Computed values

We ran PET-OMat-S (machine-learned potential) on Zn2GeSiN4 (space group Pc, #7) (-1% uniaxial strain along [001]) and found that its volume is 11 Å³ per atom.

When L10 NiCu (space group P4/mmm) (+4.5% biaxial strain in the (100) plane) is calculated with DFT-PBE, the volume is 12 Å³ per atom.

When SnSi9 (space group R3m, #160) is calculated with GFN1-xTB (tight binding), the volume is 23 Å³ per atom.

When hcp Ta (space group P6_3/mmc, #194) is calculated with DFT-PBEsol, the volume is 18 Å³ per atom. Measurements on Ta (P-421m) find a volume of 18.44 Å³/atom (295 K, diffraction).

When Ba2TiSnO6 (space group P4/mmm) (-1% biaxial strain in the (110) plane) is calculated with DFT (LDA), the volume is 13 Å³ per atom.

We ran DFT-PBEsol on rocksalt TiC and found that its volume is 10 Å³ per atom. As measured, it has a volume of 10.13 Å³/atom (diffraction).

When GaAlP2 (space group P-4m2) (-0.75% uniaxial strain along [100]) is calculated with CHGNet 0.3.0 (machine-learned potential), the volume is 21 Å³ per atom.

We ran DFT-PBE on TaNb2WC2 (space group P3m1, #156) (P3m1 order with 10% unlike pairs) and found that its volume is 14 Å³ per atom.

When Tb3IrNi2Ga8 (space group Immm) is calculated with DFT-PBE, the volume is 18 Å³ per atom.

We ran DFT-PBEsol on Sn2HfTiO6 (space group I4mm, #107) (at 4 GPa) and found that its volume is 13 Å³ per atom.

We ran PET-OMAD-S (machine-learned potential) on orthorhombic PtSi (space group Pnma) (-1% biaxial strain in the (001) plane) and found that its volume is 15 Å³ per atom. In experiments on unstrained PtSi (Pnma), the volume is 14.95 Å³/atom (diffraction).

When Ga3AlN4 (space group P-43m, #215) (+1% uniaxial strain along [111]) is calculated with GFN1-xTB (tight binding), the volume is 13 Å³ per atom.